{"formula": "ordered Si2.5Ge1.5C", "sg": "Cm", "case": "at 6 GPa", "xc": "PET-MAD-S 1.6 (machine-learned potential)", "mean atomic volume [Å³ per atom]": 15.6}
{"formula": "CrN", "sg": "I4/mmm", "xc": "PET-OMat-S (machine-learned potential)", "mean atomic volume [Å³ per atom]": 8.8, "lab value": "CrN (Fm-3m): volume 8.92 Å³/atom (diffraction)"}